Computed values

[GGA-PBEsol] ramsdellite-type titanium(IV) oxide: V/N = 11.3 Å3/atom [measured: volume = 11.43 Å³/atom (diffraction)]
[PBEsol+D3(BJ)] Cu₃GaAl₂Se₆ (C2), substitutional tin on the aluminum site (site 1 of 3), 1 in 8 (remark: doubtful): net spin magnetisation per cell = 0.331 Bohr magnetons, highest spin moment of any atom = 0.042 Bohr magnetons
[r²SCAN] ordered In₀.₆₂₅Ga₀.₃₇₅As (Pm), substitutional tin on the arsenic site (site 4 of 8), 1 in 16 (remark: doubtful: the moment doesn't fit the electron count, so bands are partly filled on this k-mesh): net spin magnetisation per cell = 0.630 Bohr magnetons, highest spin moment of any atom = 0.130 Bohr magnetons
[GGA-PBEsol] Ba₂CaRuO₆ (Fm3̄m) (remark: not the ground state): V/N = 14.2 Å3/atom
[GGA-PBEsol] Zr7C2N5 (C2/m), neutral Zr vacancy (site 4 of 4), 42-atom cell: DOS near EF (about ±0.4 eV) = 0.262 states/eV per atom
[HSE06+D3(BJ)] TiSbSe₄ (C2/m), sheet, 1 layer (remark: doubtful: it includes the strain energy of another functional's geometry): heat of formation = -0.55 eV atom⁻¹
[HSE] Nb₃VMo₂Si₄ (Amm2): DOS near EF (about ±0.4 eV) = 0.460 states/eV per atom, mixing energy relative to Nb₂MoSi₂ and V₂MoSi₂ in the P4/mbm structure = 15.28 meV/atom
[GGA-PBEsol] Au₉Sn(010) slab (C2/m), 6.2 Å film: DOS near EF (about ±0.2 eV) = 0.337 states/eV per atom
[r²SCAN] Hf₃P(100) slab (I4̄), 10.6 Å film: nearest-neighbor distance averaged over all atoms = 2.654 Å, slab thickness d between the centres of the outermost atoms = 9.747 Å, shortest nearest-neighbor distance = 2.549 Å
[HSE] Sc₂Co₃Si (P6₃/mmc): DOS near EF (about ±0.4 eV) = 0.496 states/eV per atom
[HSE12s] NiSnBi(112̄0) slab (R3̄m), 8.5 Å film (remark: doubtful: it includes the strain energy of another functional's geometry): surface energy σ = 0.71 J m⁻²
[HSEsol+SOC] Sc₅IrNi₄(101) slab (P4/mmm), 9.2 Å film (remark: doubtful: it includes the strain energy of another functional's geometry): surface energy σ = 2.07 J m⁻²
[r²SCAN] CsKAgSb(110) slab (Ama2), 10.2 Å film: theoretical direct gap Eg,dir = 0.823 eV
[LDA] Mg14YSn (Amm2), neutral Mg vacancy (site 4 of 7), 32-atom cell: DOS near EF (about ±0.4 eV) = 0.417 states/eV per atom
[BEEF-vdW] gupeiite (triiron silicide): DOS near EF (about ±0.4 eV) = 0.835 states/eV per atom, spin polarization P close to the Fermi level = -5.60 %, highest spin moment of any atom = 2.545 Bohr magnetons [measured: ordered moment = 1.2 μB (for Fe)]
[r²SCAN] NbIr₃ (Pm3̄m), substitutional molybdenum on the iridium site, 1 in 24: ΔE_sub = 1.07 eV
[GAM] WRh₂Co (Amm2), substitutional copper on the cobalt site, 1 in 8: DOS near EF (about ±0.4 eV) = 0.689 states/eV per atom, spin polarization P close to the Fermi level = -15.34 %, net spin magnetisation per cell = 6.057 Bohr magnetons, highest spin moment of any atom = 1.180 Bohr magnetons
[HSE] ScPd₅Ag₂(100) slab (I4/mmm), 6.0 Å film: theoretical energy band gap = 0.00 eV
[PET-OMat-S (machine-learned potential)] Fe₃S (I4̄): heat of formation = -0.07 eV atom⁻¹
[r²SCAN] Co₆Fe₃Al₂In (Immm): ν (Hill average) = 0.266, polycrystalline longitudinal sound velocity = 6.329 km s⁻¹, transverse elastic wave velocity in the polycrystal = 3.572 km s⁻¹, Debye temperature from elastic constants = 517.9 K
[MACE-MPA-0+D3(BJ) (machine-learned potential)] Ba₂CaAl₂As₄ (P1̄), substitutional germanium on the aluminum site, 1 in 8: ΔE_sub = 1.13 eV
[r²SCAN] Ru₅Ni₂(112̄0) slab (R3̄m), 4.0 Å film: work function φ = 4.35 eV
[optPBE-vdW] In4AlAs3Sb2 (R3m), (11-20) surface, 8.7 Å film: conduction band minimum below the vacuum level = 4.13 eV
[r²SCAN+D3(BJ)-ATM] Hf2GaN (R3m), (11-20) surface, 6.3 Å film (remark: doubtful: it includes the strain energy of another functional's geometry): surface energy σ = 2.14 J m⁻²